Calculated properties

Sc4GaN5 (R-3m)
functional: PET-MAD-S 1.6 (machine-learned potential)
G_Hill: 137.3 GPa
E_Hill: 338.8 GPa
elastic tensor component C11: 427.4 GPa
elastic tensor component C12: 123.1 GPa
elastic tensor component C13: 94.63 GPa
elastic tensor component C33: 431.6 GPa

ordered MgS0.5Te0.5 (P-6m2)
functional: GGA-PBE
ρ_calc: 3.885 g/cm3
average nearest-neighbor distance ⟨dNN⟩: 2.777 Å
cell length a: 3.943 Å
lattice parameter c: 6.611 Å
Mg-site bond length averaged over the 7 nearest neighbours: 2.848 Å

Li2MnV3O8 (R3m), at 2 GPa, starting from the R3 structure
functional: GGA-PBE
largest single-site spin moment (m_max): 3.620 μB
enthalpy relative to the R3m phase: 0.00 meV per atom

InAgTi2O6 (I-42m)
functional: GGA-PBE
computed band gap: 1.0 eV

LiCdAuSn (F-43m)
functional: r²SCAN
average volume per atom: 19 Å3/atom

ordered Sr0.5Ca0.5O (R-3m)
functional: GGA-PBE
bulk modulus K: 91 GPa

Si3Sb4 (P6_3/m)
functional: GGA-PBE
average volume per atom: 33 Å3/atom

Ni3Cu (I4/mmm), -3% [110] uniaxial strain
functional: GGA-PBE
average volume per atom: 11 Å3/atom

AuNi2Sn (Amm2)
functional: MACE-MPA-0 (machine-learned potential)
G_Hill: 29.02 GPa
E_Hill: 80.95 GPa

Ga6Sb5Bi (P-4m2)
functional: GGA-PBE
elastic tensor component C44: 33.74 GPa

Be4TeO7 (F-43m)
functional: MACE-MPA-0 (machine-learned potential)
average volume per atom: 9 Å3/atom
measured: volume 9.06 Å³/atom (diffraction)

ScF3 (Pm-3m)
functional: DFT-LDA
average volume per atom: 16 Å3/atom
measured: volume 16.15 Å³/atom (300 K, diffraction)

SnGeSi6 (P-42m), +1.5% uniaxial strain along [110]
functional: GGA-PBE
average volume per atom: 23 Å3/atom

ordered Ga0.5Al0.5P (P3m1), +0.5% [0001] uniaxial strain
functional: GGA-PBE
average volume per atom: 21 Å3/atom

Ni2SeS (P-6m2)
functional: GGA-PBE
electronic DOS in a window of about ±0.2 eV centered on the Fermi energy: 0.666 states/eV per atom
avg. Fermi velocity vF: 3.589 10⁵ m/s

ordered Ta0.8Nb0.2C (R-3m), ε_biax = -1.5% in the (0001) plane
functional: GGA-PBE
electronic DOS in a window of about ±0.2 eV centered on the Fermi energy: 0.344 states/eV per atom
total energy per atom referenced to zero strain: 9.940 meV per atom
mean in-plane stress σ∥ (positive = tensile): -9.573 GPa

SnCdO2 (Aem2), constrained to the SnGeO2 lattice
functional: HSE06@PBE
computed smallest direct gap: 2.568 eV

Mg2Zn2SSe3 (P3m1), -0.5% biaxial strain in the (0001) plane
functional: GGA-PBEsol
cell length a: 4.018 Å
lattice parameter c: 13.28 Å
ρ_calc: 4.009 g/cm3
average nearest-neighbor distance ⟨dNN⟩: 2.434 Å
minimum first-shell distance around Zn: 2.322 Å
longest center-to-vertex distance in the Zn coordination polyhedron: 2.458 Å

AlGa7PAs7 (Cm)
functional: GGA-PBE
formation enthalpy: -0.4 eV/atom

Na3SbAs2Cl2 (Fmm2), at 4.5 GPa
functional: WC
computed band gap: 0.0 eV

SnSSe, sheet, +3% biaxial strain in its plane
functional: GGA-PBE
average nearest-neighbor distance ⟨dNN⟩: 2.690 Å
separation of the outermost nuclei along the surface normal: 2.997 Å
minimum first-shell distance around Sn: 2.661 Å
longest center-to-vertex distance in the Sn coordination polyhedron: 2.748 Å

ordered Hg0.2Zn0.8S0.6Se0.4 (R3m)
functional: HSE
computed smallest direct gap: 1.232 eV

BaCd2P2 (P-3m1)
functional: GGA-PBE
remark: without LO-TO splitting
ω_max(Γ): 244 cm^-1
measured: highest zone-centre phonon 262 cm⁻¹ (powder, Raman)

Co5Pd3Pb2Ge2 (Pmm2), at a pressure of 4.5 GPa
functional: GGA-PBE
electronic DOS in a window of about ±0.4 eV centered on the Fermi energy: 0.966 states/eV per atom
DOS spin polarization near EF: -25.17 %
largest single-site spin moment (m_max): 1.166 μB

PbFe2SnO6 (R3)
functional: GGA-PBEsol
cell length a: 5.386 Å
lattice parameter c: 14.10 Å
ρ_calc: 7.504 g/cm3
average nearest-neighbor distance ⟨dNN⟩: 2.006 Å

rubidium tellurite (Rb2TeO3) (C2/m)
functional: r²SCAN
computed band gap: 3.9 eV

gold(I) sulfate (Au2SO4) (Fddd)
functional: PBE+D3
electron effective mass m*: 0.79 m_0

ordered Zr0.5Ti0.5O2 (P2/c)
functional: rigid-ion Morse (force field)
average volume per atom: 13 Å3/atom

CdSnS2 (P4mm), at a pressure of 2 GPa
functional: RPBE
remark: doubtful
electronic DOS in a window of about ±0.2 eV centered on the Fermi energy: 0.186 states/eV per atom

ordered Ge1.5Si1.5N4 (R3), ε_biax = -1.5% in the (0001) plane
functional: GGA-PBE
remark: doubtful
orientationally averaged effective hole mass (harmonic average): 1.301 m_0

In2NP (P3m1)
functional: GGA-PBEsol
average volume per atom: 20 Å3/atom

LaYAl2O6 (P4/mmm), at a pressure of 4.5 GPa
functional: HSE06@PBE
computed smallest direct gap: 5.368 eV